{"compound": "monoclinic Al₂GaInSb₄", "space_group": "Cm", "method": "TASK", "mh* (harmonic average over directions) [mₑ]": 0.158}
{"compound": "Sc4ZrTi3In4", "space_group": "C2/m", "method": "r2SCAN", "mean atomic volume [A^3/atom]": 21.4}
{"compound": "tetragonal Sc₂AsSe", "space_group": "P4/mmm", "method": "TPSS", "mean atomic volume [A^3/atom]": 20.4}
{"compound": "CsKCd2Cl4Br2", "space_group": "I4/mmm", "method": "B3LYP", "remark": "doubtful: the cell and its end members may not have kept one structure", "ΔE_mix vs. P4/mmm CsCdCl₂Br and P4/mmm KCdCl₂Br [meV/atom]": 1.301}
{"compound": "NbSn3S8", "space_group": "P-3m1", "method": "optPBE-vdW", "N(E) within ~0.4 eV of EF [states/eV per atom]": 0.308}
{"compound": "trigonal Al₂TiRu₃", "space_group": "P3̄m1", "method": "r2SCAN", "ρ [g/cm³]": 8.202, "avg. NN distance rNN [Å]": 2.585, "lattice constant a [Å]": 4.274, "lattice constant c [Å]": 5.182, "average distance between Al and its 8 nearest neighbours [Å]": 2.604, "average distance between Ti and its 8 nearest neighbours [Å]": 2.619}
{"compound": "rhombohedral Ni₃B", "space_group": "R3̄c", "method": "SevenNet-l3i5 (machine-learned potential)", "G_Hill [GPa]": 55.89, "Young's modulus E in the Hill approximation [GPa]": 152.9, "second-order elastic constant C11 [GPa]": 256.1, "second-order elastic constant C12 [GPa]": 156.6, "second-order elastic constant C13 [GPa]": 160.1, "second-order elastic constant C33 [GPa]": 266.6}
{"compound": "SbNTe", "space_group": "P21/c", "system": "+3% biaxial strain in the (001) plane, other dimensions held", "method": "DD-RSH-CAM+SOC", "theoretical minimum direct band gap [eV]": 1.513}
{"compound": "tetragonal Ga₅P₄Sb", "space_group": "I4̄m2", "method": "PBEsol+D3(BJ)", "heat of formation [eV per atom]": -0.26}
{"compound": "rhombohedral GeMoTe₃", "space_group": "R3̄", "method": "rVV10", "theoretical electronic band gap [eV]": 0.00}
{"compound": "Pd4PtAg4", "space_group": "I4/mmm", "system": "-2% uniaxial strain along [001]", "method": "PBEsol", "N(E) within ~0.2 eV of EF [states/eV per atom]": 0.512, "strain energy [meV/atom]": 1.334, "uniaxial tensile stress (negative in compression) [GPa]": -1.434}
{"compound": "CaCl2", "space_group": "R-3m", "method": "r2SCAN+D3(BJ)", "lattice constant a [Å]": 4.114, "ρ [g/cm³]": 2.257, "avg. NN distance rNN [Å]": 2.746, "expt.": "CaCl2 (hydrophilite, Pnnm): density 2.15 g/cm³"}
{"compound": "orthorhombic Ga₂IrSc", "space_group": "Cmcm", "system": "under an applied pressure of 3 GPa", "method": "PBEsol", "N(E) within ~0.2 eV of EF [states/eV per atom]": 0.588}
{"compound": "PdCu2Sn4", "space_group": "R-3m", "method": "r2SCAN", "lattice constant a [Å]": 4.277, "lattice constant c [Å]": 27.03, "ρ [g/cm³]": 8.242, "avg. NN distance rNN [Å]": 2.675}
{"compound": "monoclinic Bi₆La₃SbAs₂", "space_group": "C2/m", "system": "ε_biax = -1% in the (010) plane", "method": "r2SCAN", "mean atomic volume [A^3/atom]": 28.8}
{"compound": "trigonal Li₂TeI₆", "space_group": "P3̄1m", "method": "HSE06+D3", "lattice constant a [Å]": 7.282, "lattice constant c [Å]": 7.088, "ρ [g/cm³]": 4.605, "avg. NN distance rNN [Å]": 2.941, "average distance between I and its 3 nearest neighbours [Å]": 2.956}
{"compound": "orthorhombic Pd₈Zr₃Hf", "space_group": "Immm", "method": "r2SCAN+SOC", "mean atomic volume [A^3/atom]": 17.1}
{"compound": "tetragonal HgLi₂Br₄", "space_group": "I4̄2m", "system": "under an applied pressure of 1 GPa", "method": "r2SCAN", "mean atomic volume [A^3/atom]": 27.4}
{"compound": "Co2FeGa", "space_group": "P4/mmm", "system": "on the lattice of Co2FeAl", "method": "HSE06", "remark": "without LO-TO splitting", "highest Γ-point phonon frequency [cm-1]": 289}
{"compound": "orthorhombic BiCd₂Ca₂K₄Sb₃", "space_group": "Fmm2", "method": "PBEsol", "conduction-band effective mass [mₑ]": 0.09}
{"compound": "hexagonal SrF₂", "space_group": "P6̄2m", "method": "r2SCAN", "mean atomic volume [A^3/atom]": 14.5, "expt.": "SrF2 (Fm-3m): volume 15.54 Å³/atom (diffraction)"}
{"compound": "cubic SnNiMn₂", "space_group": "F4̄3m", "method": "r2SCAN", "remark": "not the ground state; doubtful: the result may have an error that comes from the set-up or the analysis", "frequency of the lowest Γ-point optical mode (negative values denote imaginary frequencies) [cm-1]": -221.6}
{"compound": "tetragonal Fe₂Pt₅Ni", "space_group": "I4/mmm", "system": "ε_biax = -1.2% in the (001) plane", "method": "EAM (force field)", "frequency of the lowest Γ-point optical mode (negative values denote imaginary frequencies) [cm-1]": 61.27}
{"compound": "trigonal As₃GaN₄", "space_group": "P3m1", "method": "WC", "N(E) within ~0.2 eV of EF [states/eV per atom]": 0.158}
{"compound": "monoclinic Ag₂CuC₃N₃S₃", "space_group": "Cm", "system": "ε_biax = +3.6% in the (001) plane, all other strains zero", "method": "r2SCAN+D3(BJ)-ATM", "average electronic part of the relative permittivity": 3.541, "polarization-averaged long-wavelength refractive index": 1.882}
{"compound": "tetragonal TaTi₃CN₃", "space_group": "P4/mmm", "method": "SevenNet-l3i5 (machine-learned potential)", "mean atomic volume [A^3/atom]": 10.1}
{"compound": "Fr2LuAgBr6", "space_group": "Fm-3m", "system": "+1.5% uniaxial strain along [110]", "method": "rVV10", "theoretical electronic band gap [eV]": 2.64}
{"compound": "orthorhombic LaBa₃", "space_group": "Pmm2", "method": "HSE06", "remark": "doubtful", "average Fermi velocity [10⁵ m/s]": 2.219}
{"compound": "cubic CaSr₃S₄", "space_group": "Pm3̄m", "method": "r2SCAN", "mh* (harmonic average over directions) [mₑ]": 0.553, "largest normal-mode wavenumber at the simulation cell's Brillouin-zone center [cm-1]": 235.7}
{"compound": "rhombohedral LuCaS₂", "space_group": "R3̄m", "method": "r2SCAN", "ρ [g/cm³]": 5.557, "avg. NN distance rNN [Å]": 2.730, "lattice constant a [Å]": 3.871, "lattice constant c [Å]": 19.29, "⟨dNN⟩ (Lu site, 6-fold coordination) [Å]": 2.706}
{"compound": "cubic TaGaO₄", "space_group": "F4̄3m", "method": "RPA@r2SCAN", "remark": "doubtful: it includes the strain energy of another functional's geometry", "heat of formation [eV per atom]": -2.47}
{"compound": "Y2SH4", "space_group": "R-3m", "method": "PET-OMat-S+D3(BJ) (machine-learned potential)", "G_Hill [GPa]": 55.85, "Young's modulus E in the Hill approximation [GPa]": 138.7, "second-order elastic constant C11 [GPa]": 188.8, "second-order elastic constant C12 [GPa]": 65.66, "second-order elastic constant C13 [GPa]": 45.60, "second-order elastic constant C33 [GPa]": 132.1}